Calculations on ordered Ge0.5Si2.5N4 (No. 6) (-2.4% biaxial strain in the (010) plane, other dimensions held) with LDA yield an average in-plane stress (tensile positive) of -15.34 GPa.
With GGA-PBE, we obtain for NaBiO2 (No. 15) an electron effective mass m* of 0.43 m0.
When InN (F-43m) is measured, the highest zone-centre phonon is 457 cm⁻¹ (film, Raman scattering). Calculations on wurtzite InN (P63mc) (+1% biaxial strain in the (11-20) plane, other dimensions held) with GGA-PBEsol (remark: without LO-TO splitting) yield a highest phonon wavenumber at q = 0 (without LO–TO splitting) of 546 cm-1.
Calculations on ordered PbGe0.5Si0.5O4 (No. 35) with PET-MAD-S 1.6 (machine-learned potential) yield a V/N of 11.1 Å³ per atom.
With PBE+D3(BJ), we obtain for PbSnI6 (R3) a G_VRH of 5.50 GPa, an aggregate Young's modulus Y (VRH) of 14.31 GPa, an elastic constant C11 of 19.92 GPa, an elastic constant C12 of 7.75 GPa and an elastic constant C13 of 8.05 GPa.
With GGA-PBE, we obtain for W3NbGe2Si6 (C2/m) a formation energy from the elements of -0.26 eV per atom.
With GGA-PBEsol, we obtain for Ba2PbHf3O9 (No. 123) a V/N of 14.2 Å³ per atom.
With GGA-PBEsol, we obtain for YSc4In2N7 (No. 8) (+2.4% uniaxial strain along [010]) an a-axis length of 14.01 Å, a lattice constant b of 3.331 Å, a lattice parameter c of 7.869 Å, a mass per unit volume of 5.793 g/cm3, a mean nearest-neighbor separation of 2.243 Å and a minimum distance from In to its nearest neighbors of 2.218 Å.
With PET-OMat-S (machine-learned potential), we obtain for Fe2CoNi (No. 123) (+1% biaxial strain in the (001) plane) an energy relative to the unstrained structure of 1.051 meV atom⁻¹ and an average in-plane stress (tensile positive) of 1.299 GPa.
With GGA-PBEsol, we obtain for KNaPb7 (No. 156) a density of states within about 0.2 eV of the Fermi energy of 0.577 states/eV per atom.
Calculations on CaGd3Si8 (No. 155) with PBE+U yield a maximum site-projected spin moment of 7.040 μ_B.
With rVV10, we obtain for PtNi4 (No. 166) (+2% biaxial strain in the (0001) plane) a theoretical band-gap energy of 0.00 eV.
With LDA, we obtain for ordered MgS0.5Se0.375Te0.125 (No. 156) (+1.5% biaxial strain in the (0001) plane) a direction-averaged hole mass m_h (harmonic mean) of 0.455 m0.
Experimentally, RhTe2 (Pa-3) has a band gap of 0 eV (a metal, no gap). Calculations on pyrite-type RhTe2 with HSE06 yield a theoretical band-gap energy of 0.00 eV.
With PET-OMAD-S (machine-learned potential), we obtain for InGa3N4 (P3m1) (+1% biaxial strain in the (0001) plane, other dimensions held) an energy relative to the unstrained structure of 2.863 meV atom⁻¹ and an average in-plane stress (tensile positive) of 3.654 GPa.
With GGA-PBE, we obtain for In2GaP3 (No. 36) an electron effective mass m* of 0.06 m0.
Calculations on ordered HfGe0.5Si0.5O4 (No. 47) with GGA-PBEsol yield a mass per unit volume of 7.583 g/cm3, a mean nearest-neighbor separation of 1.916 Å, an a-axis length of 3.005 Å, a lattice constant b of 6.469 Å, a lattice parameter c of 6.599 Å and a ⟨d⟩ from the Hf site to its 6 NNs of 2.027 Å.
Calculations on ordered Ge0.5SiSn0.5C (No. 156) (+2.25% biaxial strain in the (0001) plane, other dimensions held) with optB88-vdW yield a density of states within about 0.4 eV of the Fermi energy of 0.090 states/eV per atom.
Calculations on Zr2PdPtGeSi (Pmm2) with PET-OMat-S (machine-learned potential) yield a G_VRH of 57.79 GPa, an aggregate Young's modulus Y (VRH) of 151.9 GPa, a ν (Hill average) of 0.314, a longitudinal acoustic velocity (polycrystalline average) of 5.051 km/s, a polycrystalline transverse sound velocity of 2.630 km/s and an elastic-constant Debye temperature T_D of 326.3 K.
Calculations on SrAl2ZrO6 (Imm2) (+0.8% biaxial strain in the (001) plane) with MACE-MPA-0 (machine-learned potential) yield an energy relative to the unstrained structure of 1.308 meV atom⁻¹ and an average in-plane stress (tensile positive) of 2.425 GPa.
With PBE+U, we obtain for K2MgCoF6 (No. 123) a V/N of 13.6 Å³ per atom.
With GGA-PBEsol, we obtain for an atomically thin sheet of Ba3SnO4 (+2% uniaxial strain along a shortest lattice vector, other dimensions held) (remark: doubtful) an EA of 2.85 eV.
In the lab, unstrained ZrCuHg2 (F-43m) shows a volume of 21.07 Å³/atom (diffraction). Calculations on ZrCuHg2 (No. 216) (+2% biaxial strain in the (001) plane) with r²SCAN yield a V/N of 18.9 Å³ per atom.
With r²SCAN, we obtain for Sr2ScNbO6 (No. 87) (+3% uniaxial strain along [100], other dimensions held) an energy relative to the unstrained structure of 8.867 meV atom⁻¹ and an axial stress under uniaxial loading (tensile positive) of 7.432 GPa.